CaYPt4Zn2 (space group P-6m2)
functional: DFT (r2SCAN)
formation energy: -0.90 eV per atom

bismuth selenobromide (BiSeBr) (space group P21/m)
functional: r²SCAN+D3(BJ)
highest zone-centre vibration of the computed cell: 182.8 cm⁻¹

Sr2MnI6 (space group P-31m)
functional: r²SCAN+rVV10
density: 4.384 g/cm³
mean distance to the nearest neighbour: 3.019 Å
lattice constant a: 7.870 Å
lattice constant c: 7.002 Å
mean distance from the Sr site to its 6 nearest neighbours: 3.263 Å

Ga3AlB3N7 (space group R3m), external pressure of 4 GPa
functional: DFT (PBEsol)
calculated smallest direct gap: 3.346 eV

Ga4AlN4As (space group I-4m2), external pressure of 5 GPa
functional: r²SCAN-L
density of states within about 0.2 eV of the Fermi level: 0.075 states/eV per atom

ordered W0.25Mo0.75Se2 (space group P-6m2), [11-20] axis strained uniaxially by -1.5%
functional: HSE06+D3(BJ)
calculated band gap: 1.12 eV

Ag2Ga2S3Te (space group C2), (001) biaxial strain, ε_∥ = +3%, ε_⊥ = 0
functional: DD-RSH-CAM
calculated band gap: 2.07 eV

PdNiCuGa (space group I-4m2)
functional: rMS-RPBEl
density of states within about 0.2 eV of the Fermi level: 0.301 states/eV per atom
mean Fermi velocity: 7.878 10⁵ m/s

CaSnF6 (space group P312), external pressure of 4 GPa
functional: DFT (r2SCAN)
remark: without LO-TO splitting
highest zone-center phonon: 614 cm⁻¹

CaCl2-type ruthenium(IV) oxide
functional: DFT (PBEsol)
volume: 10.3 Å³ per atom
observed: RuO2 (P42/mnm): volume 10.46 Å³/atom (diffraction)

MoIrNiZn (space group I-4m2)
functional: DFT (r2SCAN)
density: 12.83 g/cm³
mean distance to the nearest neighbour: 2.649 Å
lattice constant a: 3.805 Å
lattice constant c: 7.372 Å
mean distance from the Mo site to its 12 nearest neighbours: 2.663 Å

lanthanum yttrium sulfide (LaYS3) (space group Cmcm)
functional: DD-RSH-CAM
calculated smallest direct gap: 2.394 eV
observed: LaYS3 (P21/m): band gap 2.0 eV (at an unstated temperature)

TiPtGe (space group P-6m2)
functional: DFT (PBEsol)
elastic constant C13: 104.0 GPa
elastic constant C33: 254.4 GPa
elastic constant C44: 71.63 GPa
Drude plasma energy (mean over directions): 2.755 eV
Drude plasma energy (in the basal plane): 2.465 eV
Drude plasma energy (along c): 3.258 eV

HfPbO4 (space group Pmmm)
functional: DFT (PBEsol)
shear modulus (Hill average): 73.07 GPa
Young's modulus (Hill average): 193.1 GPa
Poisson's ratio (Hill average): 0.321
longitudinal speed of sound in a polycrystal: 5.422 km/s
transverse speed of sound in a polycrystal: 2.784 km/s

ordered AlSb0.5As0.5 (space group P-4m2), superlattice, 2/2 stacking
functional: PBEsol+D3(BJ)
remark: doubtful: it includes the strain energy of another functional's geometry
formation energy: -0.17 eV per atom

TiCr3N4 (space group Pm-3m)
functional: AM05
remark: not the ground state
density of states within about 0.4 eV of the Fermi level: 0.692 states/eV per atom
spin polarisation near the Fermi level: 49.57 %
largest spin moment on one atom: 2.376 μB

Ga2Al2B3As7 (space group I-4m2)
functional: hybrid DFT (HSE06)
calculated smallest direct gap: 1.349 eV

Ti2CoN (space group Cmcm)
functional: DFT (r2SCAN)
density of states within about 0.4 eV of the Fermi level: 0.785 states/eV per atom
highest zone-centre vibration of the computed cell: 584.4 cm⁻¹

LiLa2TaS4O2 (space group P1)
functional: DFT (r2SCAN)
density: 5.154 g/cm³
mean distance to the nearest neighbour: 2.216 Å
lattice constant a: 5.997 Å
lattice constant b: 6.235 Å
lattice constant c: 6.241 Å
mean distance from the Li site to its 6 nearest neighbours: 2.689 Å

NaMgPO4 (space group I-4), at 20 GPa
functional: hybrid DFT (HSE06)
calculated band gap: 7.65 eV

MgBeCd4Se2Te4 (space group C2), under uniaxial strain of +2% in the [010] direction, other dimensions fixed
functional: DFT (PBEsol)
lowest optical phonon at the zone centre (negative if imaginary): 36.03 cm⁻¹

ordered Ga0.75Al0.25Sb (space group Amm2), under uniaxial strain of +2.4% in the [001] direction, other dimensions fixed
functional: DFT (r2SCAN)
energy relative to the unstrained cell: 4.423 meV/atom
uniaxial stress, positive in tension: 2.014 GPa

Ga3AlP2As2 (space group Cmm2)
functional: hybrid DFT (HSE06)
calculated smallest direct gap: 1.929 eV

SrAl2PtPb (space group I4mm)
functional: MACE-MPA-0 (machine-learned potential)
formation energy: -0.58 eV per atom